Simulation summary

monoclinic Lu3ScGe4 [Cm] (+2% biaxial strain in (010), no Poisson relaxation) was studied in r2SCAN, where its mean nearest-neighbour (NN) spacing equals 2.782 Å, its minimum first-shell distance around Ge equals 2.672 Å and its largest Ge–ligand distance in the first coordination shell equals 3.211 Å.

Within r2SCAN+D3(BJ), Pt2PdSe6 [P-31m] (P-31m order with 67% unlike pairs) is found to have a density of states N(E) averaged over approximately E_F ± 0.4 eV of 0.267 states/eV per atom.

Within r2SCAN, hexagonal Ag2PbSnO4 [P-6m2] (at 3 GPa) (remark: doubtful) is found to have a minimum first-shell distance around Sn of 1.941 Å and a largest Sn–ligand distance in the first coordination shell of 1.941 Å.

Within optB88-vdW, rhombohedral Ge2BiNbO6 [R3] (keeping the Sn2BiNbO6 lattice) is found to have a hole effective mass m_h* harmonically averaged over directions of 0.792 m₀.

Ti2InGe [P4/mmm] was studied in HSE06, where its calculated energy band gap equals 0.0 eV.

NbAlMo6 [P4/mmm] (+4.5% biaxial strain in the (001) plane) was studied in PET-OMat-S (machine-learned potential), where its energy relative to the unstrained structure equals 55.99 meV per atom and its mean in-plane normal stress in the tension-positive convention equals 11.97 GPa.

Within PBEsol, tetragonal Cs2FeBrF6 [I4/mmm] (antiferromagnetic order between adjacent (001) planes) (remark: doubtful: the cells may differ in a second way, such as a distortion that only some of them made, so their differences needn't come from the stated change) is found to have a V/N of 20 Å³ per atom.

CuAlF6 [P3] was studied in PBEsol (remark: doubtful), where its enthalpy of formation equals -2.4 eV atom⁻¹.

Within LDA, tetragonal W2FeB2 [P4/mbm] (+0.5% uniaxial deformation along [001]) is found to have a net magnetic moment μ of 0.3 Bohr magnetons per atom.

Within PBEsol+DMFT, trigonal MnCo3Ga2 [P-3m1] is found to have a largest paramagnetic-state d-shell local moment at long times of 3.369 μ_B and a maximum equal-time d-shell moment of 3.565 μ_B.

trirutile-type MgTa2O6 (-3% uniaxial deformation along [110]) was studied in r2SCAN, where its V/N equals 11 Å³ per atom. As measured, unstrained MgTa2O6 (P42/mnm) has a volume of 11.38 Å³/atom (diffraction).

Within PET-OMAD-S (machine-learned potential), Hg3Cu7 [C2/m] is found to have a V/N of 14 Å³ per atom.

rhombohedral MoAl5 [R32] was studied in PBEsol, where its density of states N(E) averaged over approximately E_F ± 0.2 eV equals 0.269 states/eV per atom, its G_H equals 90.92 GPa, its Hill-averaged Young's modulus equals 219.7 GPa, its single-crystal elastic constant C11 equals 222.9 GPa, its single-crystal elastic constant C12 equals 56.94 GPa and its single-crystal elastic constant C13 equals 74.09 GPa.

orthorhombic LaIrGaSi [Cmcm] was studied in PBEsol, where its density of states N(E) averaged over approximately E_F ± 0.2 eV equals 0.668 states/eV per atom, its G_H equals 34.29 GPa, its Hill-averaged Young's modulus equals 93.51 GPa, its Hill-averaged Poisson ratio equals 0.364, its polycrystalline longitudinal sound velocity equals 4.219 km/s and its aggregate shear-wave velocity V_S equals 1.952 km/s.

Within LDA, Hf2SC MAX phase [P63/mmc] is found to have a density of states N(E) averaged over approximately E_F ± 0.2 eV of 0.166 states/eV per atom.

monoclinic KTaI6 [C2/m] was studied in LDA, where its m_e* equals 0.76 m₀.

Within PBEsol, D8m Mo5Si3 (at 4 GPa) is found to have a V/N of 14 Å³ per atom. In experiments on Mo5Si3 (I4/mcm) at ambient pressure, the volume is 14.17 Å³/atom (diffraction).

Within SG4, triclinic C7H3ClN2O2 [P-1] (-0.8% uniaxial deformation along [010]) is found to have a calculated energy band gap of 2.7 eV.

Within PBEsol, CaGeBr6 [Fm-3m] is found to have a V/N of 38 Å³ per atom.

Within vdW-DF-cx, orthorhombic VNb2ZrSi4 [Pmmm] (at 12 GPa) is found to have a V/N of 15 Å³ per atom.

orthorhombic Cd3GeS3Te [Amm2] was studied in r2SCAN, where its m_e* equals 0.36 m₀.

tetragonal Zr2PtIr3Si4 [P-4m2] was studied in PBEsol, where its wavenumber of the lowest-lying optical phonon at the Brillouin zone centre (negative if imaginary) equals 63.76 cm-1.

MAX-phase Ti2GaN was studied in LDA, where its density of states N(E) averaged over approximately E_F ± 0.2 eV equals 0.419 states/eV per atom.

Within rVV10, C3F3BrN2S3 [P21/m] (remark: without LO-TO splitting) is found to have a highest-frequency Γ mode without LO–TO splitting of 1383 cm-1.